Computed values

According to LDA, ScInGa2O6 (R3) (-0.75% biaxial strain in the (0001) plane) (remark: doubtful) has a harmonic average of the effective mass of holes over crystal directions of 1.816 m_0.
According to GGA-PBE, an atomically thin sheet of WMoTe₄ has a CBM depth below vacuum of 3.72 eV.
At the PBE0 level, LaBi₂FeO₆ (R3, no. 146) (at 15 GPa) shows a total magnetic moment per atom of 0.50 μB/atom.
According to SevenNet-0 (machine-learned potential), Na₂ThF₆ (P-62m, no. 189) has a B_0 of 50 GPa.
At the GGA-PBE level, MoNi2Sn (Fm-3m) (+1.5% biaxial strain in the (001) plane) shows a density of states within about 0.2 eV of the Fermi energy of 0.994 states/eV per atom, a mean Fermi velocity ⟨v_F⟩ of 2.337 10⁵ m/s, a spin polarization ratio near the Fermi energy of 34.94 % and a largest local spin magnetic moment μ_spin of 0.830 μ_B.
According to SevenNet-0 (machine-learned potential), Ba₃Cu₃SiGe₂ (R32, no. 155) has a c44 of 16.76 GPa, a ν (Hill average) of 0.323, a longitudinal wave velocity of the polycrystalline aggregate of 3.431 km/s, an isotropic aggregate V_S of 1.754 km/s and an elastic-constant Debye temperature T_D of 196.0 K.
At the PBE+D3(BJ) level, 1T-TiSe₂ shows a lowest q = 0 optical phonon frequency ν_opt (minus sign if imaginary) of 139.9 cm-1.
At the WC level, cubic perovskite AgMgF₃ shows a ν (Hill average) of 0.303, a longitudinal wave velocity of the polycrystalline aggregate of 5.191 km/s, an isotropic aggregate V_S of 2.759 km/s and an elastic-constant Debye temperature T_D of 400.7 K.
According to r²SCAN, SnSTe (P3m1, no. 156) has a calculated band gap of 0.00 eV.
At the PBEsol+SOC level, LiAlPtSn (F-43m) shows a density of states within about 0.2 eV of the Fermi energy of 0.248 states/eV per atom and a mean Fermi velocity ⟨v_F⟩ of 6.461 10⁵ m/s.
According to PET-MAD-S 1.6 (machine-learned potential), Ba₃CdF₈ (Pm-3m, no. 221) has an average volume per atom of 18.0 Å³ per atom.
According to GGA-PBEsol, red lead (Pb₃O₄) (+1% uniaxial strain along [100]) has a conduction-band effective mass of 0.36 m_0.
At the RPBE level, LiW₃S₆ (P-3m1, no. 164) shows a density of states within about 0.2 eV of the Fermi energy of 0.483 states/eV per atom.
According to GGA-PBE, In2B2P3As (Pmm2) (remark: doubtful: it includes the strain energy of another functional's geometry) has a formation energy from the elements of 0.09 eV per atom.
At the GGA-PBE level, monoclinic CoGe (C2/m) (+4.5% shear strain between [010] and [100]) shows a density of states within about 0.2 eV of the Fermi energy of 0.563 states/eV per atom, an energy relative to the unstrained structure of 8.206 meV per atom and a σ_shear of 4.290 GPa.
At the GGA-PBE level, rock salt ZnO shows an average volume per atom of 10.2 Å³ per atom. When ZnO (P63mc) is measured, the volume is 11.90 Å³/atom (293 K, diffraction).